Computed values

Crystal, Space group, Case, lab value, Functional, Remark, Result
NiPd5V2, I4/mmm, -, -, vdW-DF2, -, net magnetic moment μ 0.32 μ_B/atom
Ti2BP, P63/mmc, -, -, LDA, -, electronic DOS in a window of about ±0.2 eV centered on the Fermi energy 0.313 states/eV per atom
Mo3TiC2Ge2, P3m1, -, -, r2SCAN, -, theoretical density 7.907 g/cm3; mean nearest-neighbour distance 2.263 Å; a 3.144 Å; lattice parameter c 12.39 Å; average Mo-site bond length (3 nearest neighbors) 2.129 Å
CsI6ScSr, P312, -, -, PBEsol, -, Voigt–Reuss–Hill shear modulus 2.53 GPa; modulus of elasticity (Hill average) 6.90 GPa; stiffness matrix element C11 15.70 GPa; stiffness matrix element C12 10.45 GPa; stiffness matrix element C13 7.31 GPa
Sc2InN, R-3m, -, -, SevenNet-0 (machine-learned potential), -, lowest optical phonon frequency at Γ (imaginary shown as negative) 79.34 cm⁻¹
InIrPd, C2/m, -, -, SG4, -, average volume per atom 15.9 Å^3/atom
HfSeTe, C2/m, at a pressure of 4 GPa, -, r²SCAN+D3(BJ), -, electronic DOS in a window of about ±0.2 eV centered on the Fermi energy 0.100 states/eV per atom
Al6As5P, P-4m2, at a pressure of 3 GPa, -, r2SCAN, -, volume change -3.474 %
Cu3MoTi4, P4mm, -, -, SevenNet-0 (machine-learned potential), without LO-TO splitting, top zone-centre optical mode 229 cm⁻¹
ordered Mg0.25Zn0.5Cd0.25S0.5Se0.5, Pm, -, -, PET-MAD-S 1.6+D3(BJ) (machine-learned potential), -, average volume per atom 22.9 Å^3/atom
MgZnZr, P4/nmm, -, -, HISS, -, lowest optical phonon frequency at Γ (imaginary shown as negative) 89.68 cm⁻¹
ordered Mg0.5Zn0.5O, P-4m2, at a pressure of 20 GPa, "Mg0.5Zn0.5O (alloy, P63mc): band gap 4.5 eV (film)", HLE16, -, theoretical direct band gap 3.806 eV
O9SnSr3Ti2, P-3m1, -1.2% uniaxial deformation along [11-20], -, GW (G₀W₀@r²SCAN), -, theoretical band gap Eg 4.42 eV
ordered SnYCuAs1.5P0.5, Cm, -, -, r²SCAN+D3(BJ), -, average volume per atom 22.3 Å^3/atom
LaMnCoP2, I-4m2, -, -, r2SCAN, -, bulk modulus B0 129 GPa
InNaS2, R-3m, -, -, PBEsol, -, formation energy per atom -0.91 eV atom⁻¹
As2BaCu, R-3m, -, -, HSE06, -, theoretical band gap Eg 0.00 eV
O4RuTa, Cmmm, -, -, PBEsol, doubtful; without LO-TO splitting, top zone-centre optical mode 711 cm⁻¹
HgPb2STe2, Imm2, -, -, r2SCAN, -, average volume per atom 30.3 Å^3/atom
zinc monoxide, P63mc, (11-20) plane strained biaxially by -1%, unstrained ZnO (phase not stated): band gap 3.2 eV (near room temperature), MS0, -, theoretical band gap Eg 0.94 eV
NbW2, Cmcm, (100) plane strained biaxially by +1.2%, -, HSE06, -, theoretical band gap Eg 0.00 eV
Co2NiTa, P4/mmm, constrained to the TaRh2Ni lattice, -, r²SCAN-L, -, net magnetic moment μ 0.22 μ_B/atom
AuClS2, C2221, -, -, r²SCAN+D3(BJ), -, average volume per atom 24.3 Å^3/atom
CTiW, I41md, -, -, optB86b-vdW, -, average volume per atom 12.5 Å^3/atom
NiRhAl2, R3m, -, -, r2SCAN, -, theoretical density 6.607 g/cm3; mean nearest-neighbour distance 2.452 Å; a 2.775 Å; lattice parameter c 24.37 Å; average Rh-site bond length (12 nearest neighbors) 2.671 Å
HgLi2SeSnTe3, Cm, -, -, r2SCAN, -, average volume per atom 31.2 Å^3/atom
In2LaNdO2, Imma, -, -, PBEsol, -, electronic DOS in a window of about ±0.4 eV centered on the Fermi energy 1.298 states/eV per atom; spin polarisation in the vicinity of the Fermi level 68.45 %; largest single-site spin moment (m_max) 2.959 μ_B; mixing enthalpy with respect to P4/nmm LaInO and P4/nmm NdInO 6.165 meV per atom
Al3CoNiRu, P4mm, "(001) biaxial strain, ε∥ = +2%, ε⊥ = 0", -, PBEsol, doubtful, c-axis Drude plasma frequency 3.360 eV
Cu4ZnZr, F-43m, -, -, PBEsol, without LO-TO splitting, top zone-centre optical mode 352 cm⁻¹
γ-Ca2SiO4, Pnma, -, "formation enthalpy -546.2 kcal/mol (γ, 298 K)", MACE-MPA-0 (machine-learned potential), -, formation energy per atom -3.23 eV atom⁻¹
AlNaSSe, C2, -, -, MS2, doubtful: it includes the strain energy of another functional's geometry, mixing enthalpy with respect to C2/c NaAlSe2 and C2/c NaAlS2 6.684 meV per atom
NbS8Ta2Ti, Pmm2, -, -, r²SCAN+D3(BJ), without LO-TO splitting, top zone-centre optical mode 402 cm⁻¹